First-principles data

Crystal; Space group; Case; Functional; Remark; Result; experimental value
CaZn2In; P4/mmm, no. 123; on the lattice of CaAu2In; vdW-DF-cx; -; theoretical band gap 0.0 eV; -
Cs2PdH6; Fm-3m, no. 225; -; HSE06 hybrid DFT; -; theoretical band gap 4.4 eV; -
Al3B2P3As2; R3m; +0.75% biaxial strain in the (0001) plane; HSE06 hybrid DFT; -; "theoretical smallest direct gap 1.314 eV; energy relative to the unstrained cell 1.290 meV/atom; mean in-plane stress, positive in tension 1.538 GPa"; -
MoNiCu2; P4mm, no. 99; -; PET-OMat-S (machine-learned potential); without LO-TO splitting; highest zone-center phonon 255 cm⁻¹; -
ordered WSe1.25Te0.75; P3m1, no. 156; +3% uniaxial strain along [1-100], other dimensions held; r2SCAN+rVV10; without LO-TO splitting; highest zone-center phonon 295 cm⁻¹; -
CdZnTe2; Pmm2; +2% biaxial strain in the (001) plane; HSE06 hybrid DFT; -; lowest optical phonon at the zone centre (negative if imaginary) 30.40 cm⁻¹; -
half-Heusler yttrium platinum antimonide; -; -; DFT (PBEsol); -; volume 23 Å³ per atom; volume 23.05 Å³/atom (diffraction)
Sn4SSeTe2; R3m; -; revPBE0; -; theoretical smallest direct gap 1.067 eV; -
ordered Ta0.5Nb0.5Ni; P4/mmm, no. 123; -; HSE06 hybrid DFT; -; theoretical band gap 0.0 eV; -
Cd4SrO5; I4/m, no. 87; -; r2SCAN meta-GGA; -; electron effective mass 0.21 electron masses; -
Zn3Cd2In2S8; F222; -; HSEsol; without LO-TO splitting; highest zone-center phonon 344 cm⁻¹; -
CsScS2; R-3m, no. 166; -; rSCAN; -; theoretical band gap 2.0 eV; -
CsYIn2Br5Cl; P1; -; HISS; -; "hole mass (harmonic mean over directions) 1.080 m_e; highest zone-centre vibration of the computed cell 237.4 cm⁻¹; energy of mixing from CsYIn2Cl6 and CsYIn2Br6 in the R3 structure -1.253 meV/atom"; -
La2YScO6; P-6m2; -; vdW-DF3-opt2; -; bulk modulus 107 GPa; -
MgZn3S2Se2; R3m, no. 160; +0.5% uniaxial strain along [0001]; BEEF-vdW; -; "energy relative to the unstrained cell 0.130 meV/atom; uniaxial stress, positive in tension 0.461 GPa"; -
BeHgZnTe3; Imm2, no. 44; -; HSE06 hybrid DFT; -; "density 6.371 g/cm³; mean distance to the nearest neighbour 2.600 Å; lattice constant a 4.284 Å; lattice constant b 4.291 Å; lattice constant c 18.65 Å; mean distance from the Te site to its first shell of neighbours 2.623 Å"; -